PBE0 run on chalcopyrite copper gallium telluride (space group I-42d) finished: theoretical minimum direct energy gap = 1.95 eV [measured: band gap 1.23 eV (chalcopyrite)]
r2SCANh run on half-Heusler HfCoSb finished: theoretical minimum direct energy gap = 2.64 eV
BEEF-vdW run on tetragonal La2O2Te (lanthanum oxytelluride) (space group I4/mmm) finished: ΔE_f = -3.04 eV atom⁻¹
PBE0 run on tetragonal SrFe2As2 (Sr-122) (space group I4/mmm) finished: a = 3.991 angstrom, cell parameter along the c axis = 13.016 angstrom [measured: a = 3.924, c = 12.364 Å (diffraction)]
r2SCANh run on orthorhombic CsYZnSe3 (space group Cmcm), r2SCAN+rVV10 optimized structure finished: theoretical minimum direct energy gap = 3.22 eV [measured: band gap 2.29 eV (orthorhombic, single crystal, (001) face)]
rev-vdW-DF2 run on zinc-blende GaAs (space group F-43m) finished: average volume per atom = 23.3 A^3/atom [measured: volume 22.59 Å³/atom (diffraction)]
r2SCAN+rVV10 run on HgSb4S8 (space group C2/c) finished: a = 21.714 angstrom, b = 3.926 angstrom, cell parameter along the c axis = 30.305 angstrom, unit-cell angle β = 104.10 °
B3LYP run on γ-germanium(IV) nitride finished: average volume per atom = 10.1 A^3/atom
revTPSS run on monoclinic BiVO2(SeO3)2 (space group P21/c) finished: a = 6.868 angstrom, b = 7.169 angstrom, cell parameter along the c axis = 27.247 angstrom, unit-cell angle β = 90.47 °
OFR2 run on PdSe (space group P42/mbc) finished: theoretical electronic band gap = 0.24 eV [measured: PdSe (P42/m): band gap 0.2 eV (thermal gap)]
vdW-DF2 run on CsCl-type thallous bromide finished: isotropic modulus of rigidity = 7.46 GPa, polycrystalline elastic modulus E = 19.9 GPa, orientation-averaged Poisson's ratio = 0.337, elastic stiffness coefficient c11 = 36.1 GPa, elastic stiffness coefficient c12 = 12.6 GPa, elastic stiffness coefficient c13 = 12.6 GPa [measured: shear modulus 8.8 GPa, Young's modulus 23 GPa, Poisson's ratio 0.33, C11 37.8 GPa (cubic, single crystal, 293 K), C12 14.58 GPa (cubic, single crystal, 298 K)]
HSEsol run on L21 Ni2MnGa finished: μ_spin(Ni) = 0.98 μ_B, μ_spin(Mn) = 4.00 μ_B [measured: ordered moment 0.24 μB (L2_1, for Ni, extrapolated to 0 K by fit, polarised neutron scattering), ordered moment 3.84 μB (L2_1 austenite, for Mn, neutron diffraction)]
revPBE+D3 run on magnetite (ferrosoferric oxide) (remark: D3 may have made this false) finished: μ_spin(Fe) = 3.41 μ_B [measured: ordered moment 3.82 μB (single crystal, for Fe, 298 K, A (tetrahedral) site, 1.2% Ti, room temperature uncertain)]
optB86b-vdW run on trigonal Te (space group P3121) finished: average volume per atom = 33.3 A^3/atom [measured: volume 33.99 Å³/atom (diffraction)]
rev-vdW-DF2 run on tetragonal PbBrF (lead bromofluoride) (space group P4/nmm) finished: elastic stiffness coefficient c33 = 45.0 GPa, elastic stiffness coefficient c44 = 20.0 GPa, elastic stiffness coefficient c66 = 29.7 GPa
rVV10 run on cubic AlN (aluminum nitride) (space group F-43m) finished: ΔE_f = -1.49 eV atom⁻¹ [measured: AlN (P63mc): formation enthalpy -76.1 kcal/mol, or -1.65 eV/atom (298 K, dissociation pressure)]
HSE06 run on chalcopyrite zinc tin arsenide (space group I-42d), r2SCAN+rVV10 optimized structure finished: theoretical electronic band gap = 0.76 eV [measured: band gap 0.67 eV]
optB88-vdW run on B1 chromium mononitride (remark: in the listed cell's axes, as a mean over any domains of the calculated Pmmn structure) finished: elastic stiffness coefficient c11 = 555 GPa, elastic stiffness coefficient c12 = 106 GPa, elastic stiffness coefficient c13 = 106 GPa, elastic stiffness coefficient c33 = 555 GPa, elastic stiffness coefficient c44 = 123 GPa, elastic stiffness coefficient c66 = 123 GPa [measured: CrN (Fm-3m): C11 540 GPa (film, X-ray diffraction strain analysis of a polycrystalline coating)]
OFR2 run on NaCl-type thulium arsenide finished: average volume per atom = 22.8 A^3/atom [measured: volume 23.28 Å³/atom (diffraction)]
HSEsol run on tetragonal TmPO4 (thulium orthophosphate) (space group I41/amd) (remark: the highest of several in any direction) finished: wavenumber of the LO mode at the zone centre = 1228 1/cm
mBJ run on NaCl-type lanthanum phosphide, r2SCAN+rVV10 optimized structure finished: theoretical electronic band gap = 0.45 eV
revTPSS run on orthorhombic Mn3B4 (space group Immm) finished: μ_spin(Mn) = 1.69 μ_B [measured: ordered moment 0.44 μB (powder, for Mn, Mn at 4(g) site, neutron diffraction)]
PBEsol run on Th3P4-type La3S4 finished: elastic stiffness coefficient c33 = 138 GPa, elastic stiffness coefficient c44 = 36.5 GPa, elastic stiffness coefficient c66 = 36.5 GPa
LAK run on monoclinic K2CuIn3Se6 (space group C2/c) finished: ΔE_f = -0.96 eV atom⁻¹